First-principles data

We ran r2SCAN meta-GGA on monoclinic Ra2Ba4Er3Pa3O18 in C2/m, No. 12 and found that its enthalpy of formation is -3.65 eV atom⁻¹.

We ran r2SCAN, with HSE06's ε∞ on monoclinic Cu6Cr3RhMo4O24 in C2/c, No. 15 and found that its static εr is 29.5.

We ran r2SCAN meta-GGA on trigonal CsFe3Te3 in P-3, No. 147 and found that its V/N is 29.0 Å³/atom.

We ran r2SCAN meta-GGA on Zn2AsSe in P-4m2 and found that its magnetic moment per atom is 0.00 Bohr magnetons per atom.

When monoclinic SrPtH4 in C2/c, No. 15 is calculated with r2SCAN+rVV10, the rigidity modulus is 22 GPa and the Young's modulus of elasticity is 56 GPa.

When monoclinic Sc2Te3 in C2/m, No. 12 is calculated with optB86b-vdW, the enthalpy of formation is -1.24 eV atom⁻¹.

When Ba4Cu4Sn19 in I-43m is calculated with r2SCAN+rVV10, the minimum optical vibrational frequency is 34 cm-1, the highest Γ-point phonon frequency without LO–TO splitting is 211 cm-1 and the Ba vibrational wavenumber (in phase with its own images) is 56 cm-1.

We ran r2SCAN meta-GGA on Si2ON2 in Cmc21 and found that its enthalpy of formation is -1.83 eV atom⁻¹. In experiments on Si2ON2 (Cmc21), the formation enthalpy is -888 kJ/mol (powder, 298.15 K, Knudsen-cell mass spectrometry).

We ran r2SCAN meta-GGA on tetragonal LiMnAg in P4/nmm, No. 129 and found that its V/N is 16.0 Å³/atom.

We ran r2SCAN meta-GGA on monoclinic SrLa2C6 in P2_1/c, No. 14 (temperature: 900, phases: crystal) and found that its volume of the crystal at 900 K from ab initio molecular dynamics is 17.53 Å³/atom.

We ran r2SCAN+rVV10 on monoclinic Mg8Ru5Os3B32 in Pm, No. 6 and found that its energy above the convex hull of competing phases is 48 meV/atom, its cohesive energy is 5.94 eV atom⁻¹ and its electronic DOS g(EF) is 0.26 per eV per atom.

We ran r2SCAN with the gap of HSE06, with independent particles on monoclinic CaBiMgSbO6 in P2_1, No. 4 and found that its largest principal refractive index in the long-wavelength limit is 2.07 and its Wemple–DiDomenico oscillator energy is 8.7 eV.

We ran r2SCAN meta-GGA on hexagonal SrBe3O4 in P-62c, No. 190 and found that its D_calc is 3.65 g/cm3, its energy above the convex hull of competing phases is -10 meV/atom and its cohesive energy is 6.06 eV atom⁻¹.

When rhombohedral ZnPtO3 in R-3, No. 148 is calculated with r2SCAN meta-GGA, the rigidity modulus is 41 GPa and the Young's modulus of elasticity is 116 GPa.

When a (01-15) slab of rhombohedral Na2BaW2O8 in R-3, No. 148 is calculated with r2SCAN meta-GGA, the γ_surf is 0.29 J m⁻².

We ran r2SCAN meta-GGA on rhombohedral BaY2ReIrH12 in R3m, No. 160 and found that its rigidity modulus is 20 GPa and its Young's modulus of elasticity is 55 GPa.

We ran r2SCAN meta-GGA on a (401) slab of monoclinic Cs4Al2O4(O2) in C2/m, No. 12 and found that its γ_surf is 0.46 J m⁻².

We ran r2SCAN+U on rhombohedral ZnNi4O5 in R-3m, No. 166 and found that its magnetic moment per atom is 0.00 Bohr magnetons per atom.

We ran DD-r2SCANH with spin-orbit coupling on Rb2ZnSnSe4 in I-42m and found that its calculated band gap Eg is 3.26 eV.

When hexagonal AlBO3 in P6_322, No. 182 is calculated with r2SCAN meta-GGA, the V/N is 8.1 Å³/atom. As measured, AlBO3 (R-3c) has a volume of 7.91 Å³/atom (diffraction).

When tetragonal InGeTaO6 in P4_2nm, No. 102 is calculated with r2SCAN meta-GGA, the ε∞ (r2SCAN) is 4.52.

We ran r2SCAN meta-GGA on orthorhombic Mn3Fe in Pmmm, No. 47 and found that its enthalpy of formation is 0.04 eV atom⁻¹.

We ran r2SCAN+rVV10 on rhombohedral Sr3LaBi3 in R3c, No. 161 (temperature: 300) and found that its c-axis lattice thermal conductivity at 300 K from the Boltzmann transport equation with r2SCAN is 1.46 W m-1 K-1.

When triclinic TlMg2SbO6 in P-1, No. 2 is calculated with HSE06 hybrid DFT, the calculated band gap Eg is 2.82 eV.

When NaTlS in Pnma (temperature: 300) is calculated with Boltzmann equation in PET-MAD, on a structure that the potential relaxed and DFT didn't, the mean LTC at 300 K (phonon Boltzmann equation, machine-learned force field) is 0.81 W m-1 K-1, the lattice thermal conductivity (LTC) along the highest-LTC direction, MLFF-based BTE, 300 K is 0.83 W m-1 K-1, the Boltzmann-transport lattice thermal conductivity κl along the poorest-conducting direction at 300 K from a machine-learned force field is 0.76 W m-1 K-1, the κph anisotropy ratio (max/min, 300 K, MLFF + BTE) is 1.09, the mean lattice contribution to the thermal conductivity at 300 K with all elements monoisotopic (Boltzmann equation, machine-learnt potential) is 0.81 W m-1 K-1 and the phonon ⟨Γ/ω⟩ at 300 K (MLIP, BTE) is 7.46 %.

We ran a photodiode's simulation (drift-diffusion, with HSE06's gap and carriers and r2SCAN+rVV10's spectrum) on tetragonal CaPb4Te5 in I4/m, No. 87 (wavelength: 850, thickness: 600, diameter: 5, bias: 1.2, gap: HSE06, bands: hse06) and found that its photodiode 3 dB bandwidth is 23.83 GHz, its QE at 850 nm is 100 %, its product of 3 dB bandwidth and QE is 23.83 GHz and its J_sat is 15353.9 A/cm².

When tetragonal Ga2AlP3 in I-4m2, No. 119 is calculated with G0W0 with the Wannier-Mott model (from r2SCAN) (remark: with the binding by the Wannier-Mott model), the lowest direct excitonic transition energy from G₀W₀ and the Bethe–Salpeter equation is 2.72 eV.

We ran r2SCAN+rVV10 on monoclinic CsKIn2Sb8 in C2, No. 5 and found that its calculated band gap Eg is 1.32 eV.

When a (104) slab of tetragonal Sc4InGe3O4 in P-4m2, No. 115 is calculated with r2SCAN meta-GGA (remark: perhaps lowered by a distortion), the γ_surf is 0.91 J m⁻².

We ran r2SCAN meta-GGA on hexagonal CoIrAl6 in P-6m2, No. 187 and found that its rigidity modulus is 74 GPa and its Young's modulus of elasticity is 190 GPa.

When tetragonal TiW6Re3 in P4/nmm, No. 129 is calculated with r2SCAN, for the best-conducting or the mean polarisation (remark: above a zero of ε1 at 0.39 eV that is too damped to count), the lowest plasmon energy ħω_p (highest-conductivity or averaged polarization) is 16.09 eV.

When Cu3TeS2 in Imm2 is calculated with r2SCAN meta-GGA, the enthalpy of formation is -0.21 eV atom⁻¹.